Calculated properties

At the LDA level, CdMg$_4$ZnSe$_6$ (space group P3m1) shows an elastic stiffness constant C$_{33}$ of 87.06 GPa, an elastic stiffness constant C$_{44}$ of 13.98 GPa, a highest Γ-point phonon frequency of the simulation cell of 331.8 cm-1 and an energy of mixing ΔE$_{mix}$ (reference states: CdZn$_5$Se$_6$ and CdMg$_5$Se$_6$, both in space group P3m1) of 9.608 meV/atom.

According to PBE, the (010) surface of TiVWN3 (space group Amm2) (4.3 Å film) has a ⟨d$_{NN}$⟩ of 2.018 Å, a film thickness measured between the outermost atomic centers of 2.710 Å and a shortest interatomic distance d$_{min}$ of 1.922 Å.

According to PBE, RuNbO$_4$ (space group Cmmm) (remark: doubtful: it includes the strain energy of another functional's geometry) has an E$_{form}$ of -1.75 eV per atom.

According to PET-OMat-S (machine-learned potential), a neutral Zr-on-Ti antisite in ZrTiSi2 (space group Pmn21) (32-atom cell, from the pure elements) has a formation enthalpy of -0.21 eV.

At the PBE level, a (100) slab of VW$_3$Ge$_2$Si$_6$ (space group C2/m) (3.9 Å thick) shows a density of states within about 0.2 eV of the Fermi energy of 1.025 states/eV per atom.

According to LAK, a freestanding sheet of FeCl$_3$ has a largest on-site spin moment of 4.047 μ_B.

At the revPBE level, a freestanding sheet of Hf$_3$SeS$_5$ (remark: doubtful: it includes the strain energy of another functional's geometry) shows an alloy formation energy referenced to the corresponding HfS$_2$ and HfSe$_2$ sheets of -1.014 meV/atom.

At the PBEsol level, Pb substituting for Sb in CuMnSb (space group I-4m2) (1 in 8) shows a cell parameter a of 4.258 Å, a length of lattice vector c of 5.917 Å, a doped-site bond distance d$_{avg}$, averaged over the 4 nearest neighbours of 2.636 Å and a relative change in volume per atom of 0.532 %.

At the PBE level, Sr$_2$CaMgF$_8$ (space group I4/mmm) shows a cell volume per atom of 14.4 Å3/atom.

As measured, CdCl2 (R-3m) has a band gap of 6.4 eV (single crystal, near-normal-incidence reflectance). According to HSE06, CdCl2 (space group P-4m2) has a theoretical largest energy gap near the Fermi level of 4.335 eV and a theoretical HOMO-LUMO gap of 4.335 eV.

At the PBE level, a Cd substitutional on Al (Cd$_\text{Al}$) in CuZn$_2$AlSe$_4$ (space group I-42m) (1 of 4 replaced) shows a theoretical largest energy gap near the Fermi level of 0.810 eV and a theoretical HOMO-LUMO gap of 0.000 eV.

According to LDA, a Si substitutional on Sb (Si$_\text{Sb}$) in paraelectric SbSI (space group Pnma) (1 of 8 replaced) has a total spin moment per cell of 1 μ_B and a largest on-site spin moment of 0.491 μ_B.

At the PBEsol level, a (111) slab of cuprite-type Ag$_2$O (5.4 Å thick) shows a ⟨d$_{NN}$⟩ of 2.046 Å, a film thickness measured between the outermost atomic centers of 4.168 Å and a shortest interatomic distance d$_{min}$ of 2.018 Å.

According to vdW-DF-cx, a freestanding sheet of Ge$_2$WCrTe$_6$ (space group R3) (2L) has a density of states within about 0.2 eV of the Fermi energy of 0.763 states/eV per atom, a spin polarization around the Fermi energy of 1.20 % and a largest on-site spin moment of 3.256 μ_B.

At the PET-OMat-S (machine-learned potential) level, N substituting for P (site 2 of 3) in In5AlP4As2 (space group Cm) (1 in 12) shows an energy of substitution of 0.95 eV.

According to HSEsol, a (11-20) slab of ordered Hg$_{0.5}$Zn$_{0.5}$Te (space group P3m1) (4.5 Å thick) has a theoretical band-gap energy of 2.72 eV.

At the r2SCAN+rVV10 level, the (001) surface of diamond-cubic Ge (space group Fd-3m) (10.0 Å film, hydrogen-capped) shows a conduction band minimum below the vacuum level of 3.40 eV.

According to LDA, a (11-20) slab of ordered In$_{0.4}$Ga$_{0.2}$Al$_{0.4}$As (space group R3m) (4.1 Å thick) has an ionization energy of 5.49 eV.

When bulk ZrO2 (monoclinic, P21/c) is measured, the smallest direct gap is 5.3 eV (electron energy loss spectroscopy). At the LDA level, a (010) slab of monoclinic ZrO$_2$ (space group P2$_1$/c) (10.4 Å thick) shows a theoretical lowest direct band-gap energy E$_{dir}$ of 2.133 eV.

At the PBEsol level, a (010) slab of NiSb$_2$ (space group Pnnm) (15.7 Å thick) shows a theoretical band-gap energy of 0.00 eV.

According to PBEsol, the (100) surface of CeAgCuGe2 (space group I-4m2) (4.2 Å film) has a magnetic moment per atom of 0.15 μB per atom.

At the LDA level, an As substitutional on Te (As$_\text{Te}$) (next to 3 Ge and 3 Sn) in Sn$_2$GeSeTe$_2$ (space group P3m1) (1 of 8 replaced) shows a theoretical HOMO-LUMO gap of 0.000 eV.

According to r2SCAN, a neutral Ge monovacancy (V$_\text{Ge}$) (site 6 of 6) in ordered Sn$_{0.25}$Si$_{0.25}$Ge$_{0.5}$ (space group P3m1) (36-atom supercell) (remark: doubtful) has a total spin moment per cell of 0.308 μ_B and a largest on-site spin moment of 0.041 μ_B.

According to PBE, Cs$_2$NaAgF$_6$ (space group I4/mmm) (remark: doubtful) has a hole effective mass (harmonic mean over directions) of 7.463 mₑ.